Computed values

r2SCAN meta-GGA gives Bi2Ge3O9 (space group P63/m) (+1.5% biaxial strain in the (0001) plane) a unit-cell parameter a of 7.098 angstrom, a cell length c of 9.796 angstrom, a crystallographic density D_x of 6.059 g/cc, an average nearest-neighbour interatomic distance of 1.802 angstrom, a minimum first-shell distance around Ge of 1.739 angstrom and a maximum first-shell Ge–neighbour separation r_max of 1.782 angstrom. Experiment gives unstrained Bi2Ge3O9 (P63/m) a = 7.006, c = 9.786 Å (diffraction).

DFT (PBEsol) gives the cadmium manganese sulfide CdMnS2 (space group R3m, No. 160) (remark: not the ground state) a volume of 23 Å³/atom.

DFT (PBEsol) predicts that the calcium silver arsenide CaAgAs2 (space group P4/nmm, No. 129) has a mean density of states in a window of roughly ±0.2 eV centred on E_F of 0.606 states/eV per atom.

revPBE0 predicts that the barium arsenide BaAs3 (space group P2_1/c, No. 14) has a strong-absorption edge at α = 10 × 10⁴ cm⁻¹ of 2.636 eV, a reflectance at 589 nm of 30.11 %, a real refractive index (589 nm) of 3.432, an imaginary refractive index (589 nm) of 0.000, a real refractive index (193 nm) of 2.223 and an imaginary refractive index (193 nm) of 2.347.

TPSS gives the iron zinc silicide Fe2ZnSi (space group P4/mmm, No. 123) (under uniaxial strain of +4.5% in the [001] direction) a mean density of states in a window of roughly ±0.2 eV centred on E_F of 0.990 states/eV per atom, an average Fermi velocity of 2.796 10⁵ m/s, a spin polarization near E_F of -55.32 % and a largest local spin magnetic moment μ_spin of 1.062 μ_B.

DFT (PBEsol) predicts that Co2FeNiS6 (space group R3) (-0.75% uniaxial strain along [0001]) has a mean density of states in a window of roughly ±0.2 eV centred on E_F of 0.459 states/eV per atom, a strain energy per atom of 0.328 meV/atom and a uniaxial stress (+ tensile, − compressive) of -0.871 GPa.

vdW-DF-cx gives YInCl6 (space group C2/c) an E_form of -2.0 eV/atom.

HSEsol predicts that NbAuGa intermetallic (space group P-6m2, No. 187) has a volume of 16 Å³/atom.

r2SCAN+D3(BJ) predicts that P2Se3 (space group P-3m1, No. 164) (in the As2Se3 lattice) has an elastic constant C33 of 12.38 GPa, an elastic constant C44 of 5.98 GPa and a Hill-averaged Poisson ratio of 0.162.

r2SCAN meta-GGA gives Ti2N2S (space group Cmc2_1, No. 36) (under uniaxial strain of +2% in the [001] direction) a volume of 18 Å³/atom.

PET-OMat-S (machine-learned potential) gives MgLi2SiS4 (space group Ama2, No. 40) a S-wave velocity of the polycrystalline material of 2.326 km/s and a Debye temperature from elastic wave velocities of 281.3 K.

HSE06 hybrid DFT predicts that Ti15Cd6Bi2As (space group Fmmm) has an E_form of -0.1 eV/atom.